DFT results

[rMS-RPBEl] Al5PdFe4 [No. 123]: D(E) averaged from about 0.2 eV below to about 0.2 eV above EF = 0.799 states/eV per atom, electron spin polarization in an energy window around EF = -59.53 %, largest local magnetic moment (spin contribution) = 0.749 μB
[r2SCAN] GaMn2Ta [No. 123], +3.6% biaxial strain in the (001) plane (remark: doubtful): V/N = 14.5 Å³/atom
[AM05] Pt2Ni [No. 65]: D(E) averaged from about 0.2 eV below to about 0.2 eV above EF = 1.710 states/eV per atom, electron spin polarization in an energy window around EF = -41.64 %, largest local magnetic moment (spin contribution) = 0.714 μB
[PBEsol] SnZrCa2O6 [No. 6]: d_avg (Ca site to first-shell neighbours) = 2.387 Å
[vdW-DF2] AlFe2Ti [No. 123], -1.5% biaxial strain in the (100) plane: minimum optical phonon frequency ω_min at the Γ point (imaginary modes negative) = 183.5 cm⁻¹
[N12] W2SnO8 [No. 164] (remark: doubtful): CBM effective mass = 2.57 m_0
[LDA] C10H12O8 [No. 2] (remark: doubtful): directional harmonic mean hole mass ⟨1/mh*⟩⁻¹ = 5.512 m_0
[r2SCAN] SnCoIrMn [No. 216]: magnetization M = 1.27 μB per atom
[HSE06+D3] C13H10N4O5 [No. 5], +3% biaxial strain in the (010) plane: V/N = 10.2 Å³/atom [lab value: unstrained C13H10N4O5 (C2): volume 9.89 Å³/atom (120 K, diffraction)]
[r2SCAN+D3(BJ)] VTiHfTe6 [No. 156], +0.8% biaxial strain in the (0001) plane: strain along the (0001) plane normal = -0.682 %
[r2SCAN] TaYO4 [No. 36], +3% uniaxial strain along [001], other dimensions held (remark: doubtful): directional harmonic mean hole mass ⟨1/mh*⟩⁻¹ = 3.052 m_0
[r2SCAN] SrMnNiAs2 [I-4m2]: minimum optical phonon frequency ω_min at the Γ point (imaginary modes negative) = 90.40 cm⁻¹
[OFR2] Ge3Bi2Se6 [No. 160] (remark: doubtful: it includes the strain energy of another functional's geometry): ΔHf = -0.25 eV per atom
[r2SCAN+rVV10] CuO2 [No. 141]: D(E) averaged from about 0.2 eV below to about 0.2 eV above EF = 0.747 states/eV per atom
[r2SCAN] Mn2BaGe2 [No. 139], -2% biaxial strain in the (001) plane: magnetization M = 1.02 μB per atom
[HSE06] B19 WIr [Pmma], +2.25% shear strain between [001] and [100]: computed E_gap = 0.00 eV
[r2SCAN+rVV10] WMo3Te8 [No. 44]: unit-cell parameter a = 3.547 Å, unit cell dimension b = 28.42 Å, c = 6.143 Å, mass density = 8.007 g/cm^3, nearest-neighbor distance averaged over all atoms = 2.724 Å, smallest first-neighbour distance of tellurium = 2.723 Å
[TPSS] CsCl-type TiNi, at 16 GPa: computed E_gap = 0.00 eV [lab value: TiNi (austenite, Pm-3m) at ambient pressure: band gap 0 eV (metallic, no gap)]
[r2SCAN] ZrPbO3 [No. 167], +1.5% shear strain between [1-100] and [0001]: computed direct band gap = 3.017 eV
[rSCAN] NiPtFeCo [No. 99] (remark: doubtful: it includes the strain energy of another functional's geometry): ΔHf = -0.09 eV per atom
[WC] AlFeOsTi [No. 216], +2.4% biaxial strain in the (001) plane: computed E_gap = 0.00 eV
[PBEsol] Pd2CuIn [P4/mmm]: D(E) averaged from about 0.2 eV below to about 0.2 eV above EF = 0.210 states/eV per atom
[r2SCAN] Zr2PbB [R-3m], on the lattice of Zr2GaB: nearest-neighbor distance averaged over all atoms = 2.499 Å, average nearest-neighbor distance at the 6-coordinate Pb site = 2.957 Å
[HSE06+D3] Bi3SbSe2Te4 [No. 6], +2% biaxial strain in the (010) plane, other dimensions held: computed E_gap = 0.71 eV
[r2SCAN] Ni2Mo3Nb4 [No. 164], -2.25% uniaxial strain along [1-100]: computed E_gap = 0.00 eV
[HSE06+D3] C6H4BrNO2 [No. 1], at 2 GPa: computed E_gap = 4.08 eV
[r2SCAN] RhCoMnHf [No. 216]: V/N = 14.9 Å³/atom
[PBEsol+DMFT] Ti3Fe4Si [No. 229]: computed E_gap = 0.00 eV
[HSE06+D3(BJ)] C10H10F6IN2P [C2/m] (remark: doubtful): CBM effective mass = 2.29 m_0
[PET-OMat-S (machine-learned potential)] Zn2MgSeTe2 [No. 156]: C44 = 15.94 GPa, Poisson's ratio νH in the Hill approximation = 0.311, longitudinal sound speed in the polycrystalline material = 3.768 km/s, transverse sound velocity vt of the polycrystalline aggregate = 1.972 km/s, elastic-constant Debye temperature TD = 213.8 K
[r2SCAN] BaNb2O6 [Pmma]: V/N = 14.1 Å³/atom [lab value: BaNb2O6 (P21/c): volume 13.86 Å³/atom (diffraction)]
[HSE06] cubic antiperovskite Ca3GeO, at 4 GPa: absorption edge at α = 10 μm⁻¹ = 1.450 eV, reflectance at 589 nm = 31.55 %, optical constant n at 589 nm = 3.205, k at 589 nm = 1.022, optical constant n at 193 nm = 0.975